Simulation summary

Q: What does r2SCAN+D3(BJ) give for SnPt2Se6 (No. 12) (under uniaxial strain of +1% in the [010] direction)?
A: The unit-cell edge length a is 11.76 angstrom, the lattice parameter b is 3.784 angstrom, the lattice constant c is 10.32 angstrom, the crystal density is 7.735 g/cm^3, the avg. NN distance rNN is 2.529 angstrom and the shortest Pt–X distance (X in the first shell) is 2.500 angstrom.

Task: estimate the HSE06 hybrid DFT result for YAlO3 (Pnma) (+1% biaxial strain in the (001) plane).
Answer: unit-cell edge length a 5.382 angstrom, lattice parameter b 7.433 angstrom, lattice constant c 5.130 angstrom, crystal density 5.305 g/cm^3, avg. NN distance rNN 1.976 angstrom and shortest Al–X distance (X in the first shell) 1.907 angstrom
In experiments on YAlO3 (perovskite, Pnma), a = 3.68 Å (cubic or pseudocubic cell, on the paper's own axes). In experiments on unstrained YAlO3 (orthorhombic perovskite, Pnma), the density is 5.35 g/cm³.

Q: What does r2SCAN meta-GGA give for La4Ge2SSe (No. 65) (at 1 GPa)?
A: The unit-cell edge length a is 8.654 angstrom, the lattice parameter b is 12.20 angstrom, the lattice constant c is 4.324 angstrom, the crystal density is 5.906 g/cm^3, the avg. NN distance rNN is 3.037 angstrom and the shortest La–X distance (X in the first shell) is 3.022 angstrom.

Q: What does GGA-PBEsol give for PuTl3 (No. 221) ((111) plane strained biaxially by +4.5%)?
A: The unit-cell edge length a is 4.785 angstrom, the crystal density is 13.04 g/cm^3, the avg. NN distance rNN is 3.303 angstrom, the shortest Tl–X distance (X in the first shell) is 3.303 angstrom, the longest Tl–X distance (X = first-shell neighbor) is 3.462 angstrom and the strain component in the direction normal to (111) is -2.777 %.
Experiment gives unstrained PuTl3 (disordered Mg type, P63/mmc) a density of 12.4 g/cm³ (from X-ray cell).

Task: estimate the GGA-PBEsol result for Gd2MoO2 (I4/mmm) (-1% uniaxial strain along [001]).
Answer: unit-cell edge length a 3.898 angstrom, lattice constant c 12.46 angstrom, crystal density 7.764 g/cm^3, avg. NN distance rNN 2.480 angstrom, shortest O–X distance (X in the first shell) 2.250 angstrom and longest O–X distance (X = first-shell neighbor) 2.250 angstrom

Q: What does GGA-PBEsol give for Co3CuAl4 (No. 123)?
A: The unit-cell edge length a is 2.824 angstrom, the lattice constant c is 11.69 angstrom, the crystal density is 6.207 g/cm^3 and the avg. NN distance rNN is 2.458 angstrom.

Task: estimate the r2SCAN meta-GGA result for YIrAgAl5 (C2/m) (+1% uniaxial strain along [010]).
Answer: unit-cell edge length a 8.436 angstrom, lattice parameter b 9.782 angstrom, lattice constant c 8.032 angstrom, crystal density 5.970 g/cm^3, avg. NN distance rNN 2.576 angstrom and shortest Ag–X distance (X in the first shell) 2.539 angstrom

Task: estimate the HSE06+D3 result for C18H4F4N4S4 (No. 2) (at 4.5 GPa).
Answer: unit-cell edge length a 4.079 angstrom, lattice parameter b 6.149 angstrom, lattice constant c 14.46 angstrom, crystal density 2.283 g/cm^3, avg. NN distance rNN 1.314 angstrom and shortest H–X distance (X in the first shell) 1.074 angstrom
When C18H4F4N4S4 (P-1) is measured, a = 3.855, b = 6.64, c = 16.61 Å (single crystal, single-crystal X-ray diffraction, on the paper's own axes).

Task: estimate the r2SCAN+D3(BJ) result for C18H16S2 (No. 14) (at 1.5 GPa).
Answer: unit-cell edge length a 11.93 angstrom, lattice parameter b 7.548 angstrom, lattice constant c 7.548 angstrom, crystal density 1.537 g/cm^3, avg. NN distance rNN 1.189 angstrom and shortest H–X distance (X in the first shell) 1.080 angstrom

Q: What does HSE06+D3 give for sulfur (No. 15)?
A: The unit-cell edge length a is 5.591 angstrom, the lattice parameter b is 8.138 angstrom, the lattice constant c is 5.389 angstrom, the crystal density is 1.966 g/cm^3, the avg. NN distance rNN is 1.970 angstrom and the conventional unit cell angle β is 117.9 deg.
When it is measured, a = 12.533, b = 10.275 Å (single crystal, 163 K, single-crystal X-ray diffraction, on the paper's own axes) and the density is 2.103 g/cm³ (S10, 163 K).

Q: What does r2SCAN+D3(BJ) give for B3N2P (No. 42) (at 2 GPa)?
A: The unit-cell edge length a is 2.697 angstrom, the lattice parameter b is 6.738 angstrom, the lattice constant c is 14.36 angstrom, the crystal density is 2.326 g/cm^3, the avg. NN distance rNN is 1.505 angstrom and the shortest P–X distance (X in the first shell) is 1.743 angstrom.

Q: What does r2SCAN meta-GGA give for La4Pd3Rh (No. 2) ((001) plane strained biaxially by +2%)?
A: The unit-cell edge length a is 7.607 angstrom, the lattice parameter b is 7.623 angstrom, the lattice constant c is 7.827 angstrom, the crystal density is 7.957 g/cm^3, the avg. NN distance rNN is 2.992 angstrom and the shortest La–X distance (X in the first shell) is 2.954 angstrom.

Task: estimate the HSE06 hybrid DFT result for NiAs-type BaO (P63/mmc) (at 16 GPa).
Answer: unit-cell edge length a 3.577 angstrom, lattice constant c 6.312 angstrom, crystal density 7.281 g/cm^3, avg. NN distance rNN 2.599 angstrom, shortest Ba–X distance (X in the first shell) 2.599 angstrom and longest Ba–X distance (X = first-shell neighbor) 2.599 angstrom
In experiments on BaO (Fm-3m) at ambient pressure, the density is 5.992 g/cm³.

Q: What does r2SCAN meta-GGA give for Sc2CoNiZn2 (Pmma)?
A: The unit-cell edge length a is 5.134 angstrom, the lattice parameter b is 5.010 angstrom, the lattice constant c is 6.883 angstrom, the crystal density is 6.346 g/cm^3 and the avg. NN distance rNN is 2.599 angstrom.

Q: What does HSE06+D3 give for CClN (No. 107) (at 1.5 GPa)?
A: The unit-cell edge length a is 4.738 angstrom, the lattice constant c is 5.550 angstrom, the crystal density is 1.638 g/cm^3, the avg. NN distance rNN is 1.304 angstrom, the shortest Cl–X distance (X in the first shell) is 1.599 angstrom and the longest Cl–X distance (X = first-shell neighbor) is 1.599 angstrom.

Q: What does rev-vdW-DF2 give for TaHf2S4Se2 (P3m1)?
A: The unit-cell edge length a is 3.489 angstrom, the lattice constant c is 19.24 angstrom, the crystal density is 6.747 g/cm^3 and the avg. NN distance rNN is 2.576 angstrom.

Task: estimate the r2SCAN meta-GGA result for ordered Sn0.2Ge0.8Se (No. 71) (under uniaxial strain of +1% in the [001] direction).
Answer: unit-cell edge length a 4.003 angstrom, lattice parameter b 5.709 angstrom, lattice constant c 20.42 angstrom, crystal density 5.723 g/cm^3, avg. NN distance rNN 2.788 angstrom and shortest Se–X distance (X in the first shell) 2.762 angstrom

Task: estimate the HSE06 hybrid DFT result for Li4OBr2 (No. 139) ((110) plane strained biaxially by +1%).
Answer: unit-cell edge length a 3.913 angstrom, lattice constant c 13.94 angstrom, crystal density 3.169 g/cm^3, avg. NN distance rNN 2.153 angstrom, shortest Li–X distance (X in the first shell) 1.882 angstrom and longest Li–X distance (X = first-shell neighbor) 1.957 angstrom

Q: What does GGA-PBEsol give for CaCoNiGe2 (No. 119) ((001) plane strained biaxially by -1%)?
A: The unit-cell edge length a is 3.924 angstrom, the lattice constant c is 10.22 angstrom, the crystal density is 6.393 g/cm^3, the avg. NN distance rNN is 2.471 angstrom, the shortest Ca–X distance (X in the first shell) is 3.071 angstrom and the longest Ca–X distance (X = first-shell neighbor) is 3.222 angstrom.

Q: What does r2SCAN meta-GGA give for Al4N2AsSb (No. 25) ((100) plane strained biaxially by -1%) (remark: doubtful: the k-mesh, or the interpolation on it, may be too coarse)?
A: The unit-cell edge length a is 3.359 angstrom, the crystal density is 4.253 g/cm^3, the avg. NN distance rNN is 2.081 angstrom, the shortest Sb–X distance (X in the first shell) is 2.587 angstrom, the longest Sb–X distance (X = first-shell neighbor) is 2.714 angstrom and the strain component in the direction normal to (100) is 0.653 %.

Task: estimate the r2SCAN meta-GGA result for Ge5Si3C6 (Cm) (+1% biaxial strain in the (001) plane).
Answer: unit-cell edge length a 23.97 angstrom, lattice parameter b 3.280 angstrom, lattice constant c 4.713 angstrom, crystal density 4.747 g/cm^3, avg. NN distance rNN 1.841 angstrom and shortest Ge–X distance (X in the first shell) 1.979 angstrom

Task: estimate the r2SCAN meta-GGA result for Ru3PtGa4 (No. 166).
Answer: unit-cell edge length a 4.260 angstrom, lattice constant c 20.95 angstrom, crystal density 11.76 g/cm^3 and avg. NN distance rNN 2.574 angstrom

Task: estimate the r2SCAN meta-GGA result for Ba2NiN2 (I4/mmm).
Answer: unit-cell edge length a 4.098 angstrom, lattice constant c 12.77 angstrom, crystal density 5.598 g/cm^3 and avg. NN distance rNN 2.159 angstrom

Task: estimate the r2SCAN meta-GGA result for Sr2CuPd3P4 (No. 115) ((001) plane strained biaxially by +3%).
Answer: unit-cell edge length a 4.411 angstrom, lattice constant c 9.490 angstrom, crystal density 6.133 g/cm^3, avg. NN distance rNN 2.624 angstrom, shortest P–X distance (X in the first shell) 2.447 angstrom and longest P–X distance (X = first-shell neighbor) 2.511 angstrom